According to HSE06, tetragonal cesium lead tribromide ((001)-plane biaxial strain: +2.4%) has a lattice parameter along the a axis of 8.471 Å, a lattice parameter c of 5.969 Å, a theoretical density of 4.496 g/cc, a ⟨d_NN⟩ of 3.181 Å, a minimum first-shell coordination distance d_min of Br of 2.984 Å and a longest Br–X distance (X = first-shell neighbor) of 3.052 Å. Experiment gives unstrained CsPbBr3 (orthorhombic, Pnma) a density of 4.87 g/cm³ (300 K). At the HSE06 level, Pb2LiCuS2F2 (space group P-4m2) ((001)-plane biaxial strain: -2.4%) shows a lattice parameter along the a axis of 3.878 Å, a lattice parameter c of 9.023 Å, a theoretical density of 7.184 g/cc, a ⟨d_NN⟩ of 2.454 Å, a minimum first-shell coordination distance d_min of F of 2.506 Å and a longest F–X distance (X = first-shell neighbor) of 2.742 Å. At the HSE06 level, Ag2HgSiSTe3 (space group Cm) shows a lattice parameter along the a axis of 9.149 Å, a cell parameter along the b axis of 8.669 Å, a lattice parameter c of 7.444 Å, a theoretical density of 5.983 g/cc, a ⟨d_NN⟩ of 2.458 Å and a conventional unit-cell parameter β of 126.1 deg. At the r2SCAN level, Ti5In2 (space group C2/m) (-2% uniaxial deformation along [001]) shows a lattice parameter along the a axis of 9.831 Å, a cell parameter along the b axis of 3.959 Å, a lattice parameter c of 6.547 Å, a theoretical density of 6.144 g/cc, a ⟨d_NN⟩ of 2.835 Å and a minimum first-shell coordination distance d_min of Ti of 2.815 Å. According to r2SCAN, PdCu4 (space group P42/m) (+2.4% biaxial strain in the (001) plane) has a lattice parameter along the a axis of 5.978 Å, a lattice parameter c of 6.926 Å, a theoretical density of 9.678 g/cc, a ⟨d_NN⟩ of 2.525 Å, a minimum first-shell coordination distance d_min of Pd of 2.540 Å and a longest Pd–X distance (X = first-shell neighbor) of 2.743 Å. In the lab, unstrained PdCu4 (P42/m) shows a = 5.826, c = 7.328 Å (diffraction). According to r2SCAN, Lu2NBi (space group P4/nmm) (at 2 gigapascals) has a lattice parameter along the a axis of 4.405 Å, a lattice parameter c of 8.771 Å, a theoretical density of 11.18 g/cc, a ⟨d_NN⟩ of 2.429 Å, a minimum first-shell coordination distance d_min of N of 2.152 Å and a longest N–X distance (X = first-shell neighbor) of 2.295 Å. At the r2SCAN level, Ga3Al5As8 (space group Cm) (+0.75% uniaxial deformation along [001]) shows a lattice parameter along the a axis of 13.91 Å, a cell parameter along the b axis of 8.007 Å, a lattice parameter c of 7.000 Å, a theoretical density of 4.272 g/cc, a ⟨d_NN⟩ of 2.457 Å and a minimum first-shell coordination distance d_min of Al of 2.453 Å. According to r2SCAN, Mn4Co5 (space group I4/mmm) has a lattice parameter along the a axis of 8.723 Å, a lattice parameter c of 2.876 Å, a theoretical density of 7.808 g/cc, a ⟨d_NN⟩ of 2.435 Å, a minimum first-shell coordination distance d_min of Co of 2.424 Å and a longest Co–X distance (X = first-shell neighbor) of 2.555 Å.